BiGeSbTe₄, sheet, uniaxial strain of +4% in the sheet plane, transverse to the shortest primitive vector, no Poisson relaxation / PBE / effective mass of electrons 0.13 m_e
ordered Sn₀.₂₅Ge₀.₇₅Se₀.₇₅Te₀.₂₅ (Pm, #6) / rev-vdW-DF2 / effective mass of electrons 0.23 m_e
tausonite (O₃SrTi) / PBEsol / effective mass of electrons 0.54 m_e [observed: electron mass = 1.8 mₑ (roughly, a density-of-states mass, at light doping, below 9 K, from the electronic specific heat, on Nb-doped single crystals)]
K₂Li₈NbO₁₀V (P1, #1) / PBE (remark: doubtful) / effective mass of electrons 9.23 m_e
BaCl₆Pb (R3̄m, #166) / PBEsol / effective mass of electrons 0.22 m_e
AlGa₂N₃ (P3m1, #156), P = 9 GPa / PW91 / effective mass of electrons 0.25 m_e
β-BiI, biaxial ε∥ = +3.6%, (100) plane / PBE+D3(BJ) (remark: doubtful: the gap is so narrow that the bands may be inverted) / effective mass of electrons 0.11 m_e [observed: BiI (C2/m): electron mass = 0.15 m_e (2.6e+18 carriers per cm³, in the basal plane, Shubnikov-de Haas cyclotron mass)]
BGa₂InN₄ (Cm, #8) / PBEsol / effective mass of electrons 0.19 m_e
AlSe, sheet, +1.5% uniaxial strain along the shortest lattice vector, other dimensions fixed / PBEsol+D3(BJ) / effective mass of electrons 0.32 m_e
Hf₂LiO₆Y (P4/mmm, #123) / PBE / effective mass of electrons 0.51 m_e
Rb2FCl (P4/mmm) / MS2 / effective mass of electrons 0.49 m_e
Ge3Si3N8 (Cc), +1.5% biaxial strain in the (001) plane / PBE / effective mass of electrons 0.36 m_e
O₆ScSr₂Ta (Amm2, #38), under +5.4% shear between [001] and [100] / vdW-DF (remark: doubtful: the cell may not be fully relaxed) / effective mass of electrons 0.45 m_e
WMoS4 (P-6m2), -1.5% biaxial strain in the (0001) plane / GFN1-xTB (tight binding) (remark: doubtful: it relaxed to a cell whose proportions differ from the given one's by over 8%) / effective mass of electrons 0.96 m_e
HgInGaTe4 (Aem2) / optB88-vdW (remark: doubtful: the gap is so narrow that the bands may be inverted) / effective mass of electrons 0.04 m_e
α-PbO (P4/nmm) / PBEsol+D3(BJ) / effective mass of electrons 0.32 m_e